Simulation summary

cation–anion codoped Pca2₁ HfO2 (Sc on 3.12% of cation sites, F on 1.56% of anion sites), zero pressure, one Hf31ScO63F SQS by r2SCAN (remark: not checked against measurements) -> lattice parameter a 5.246 Å, b 5.030 Å, c-axis lattice parameter 5.062 Å
polar orthorhombic (Pca21) Hf0.5Zr0.5O2 with S on 6.25% of the anion sites, stress-free, one quasi-random Hf16Zr16O60S4 cell by PBEsol (remark: not checked against measurements) -> lattice parameter a 5.316 Å, b 5.077 Å, c-axis lattice parameter 5.097 Å
tetragonal niobium palladium arsenide (Nb5Pd4As4) (I4/m) by r2SCAN -> lattice parameter a 10.549 Å, c-axis lattice parameter 3.780 Å; vs measured: a = 10.446, c = 3.787 Å (diffraction)
rock salt Al0.67Sc0.33N with Ca on 2.08% of the cation sites and Hf on 2.08% of the cation sites, stress-free, one quasi-random Al30Sc16HfCaN48 cell by r2SCAN (remark: not checked against measurements) -> lattice parameter a 4.251 Å
wurtzite Al0.67Sc0.33N with La on 8.33% of the cation sites, (0001) film at -3% biaxial strain, one quasi-random Al28Sc16La4N48 cell by LDA (remark: not checked against measurements) -> lattice parameter a 3.208 Å, c-axis lattice parameter 5.199 Å
polar orthorhombic (Pca21) Hf0.75Zr0.25O2 with La on 12.5% of the cation sites and compensating vacancies on 3.12% of the O sites, zero pressure, one Hf21Zr7La4O62 SQS by PBEsol (remark: not checked against measurements) -> lattice parameter a 5.274 Å, b 5.098 Å, c-axis lattice parameter 5.143 Å
cubic zinc-blende Al0.83Sc0.17N with 4.17% of the cations substituted by La, zero pressure, one Al38Sc8La2N48 SQS by r2SCAN (remark: not checked against measurements) -> lattice parameter a 4.503 Å
cubic LiPt7 intermetallic (Fm-3m) by r2SCAN -> lattice parameter a 7.797 Å; vs measured: a = 7.725 Å (diffraction)